Formula  Symmetry  lab value  Functional  Result
NiAs-type VS  P6$_3$/mmc  volume 14.21 Å³/atom (diffraction)  r²SCAN  volume per atom 13.2 Å³ per atom
chalcopyrite ZnSiAs$_2$  -  band gap 1.7 eV  DD-RSH-CAM  calculated E$_{gap}$ 1.70 eV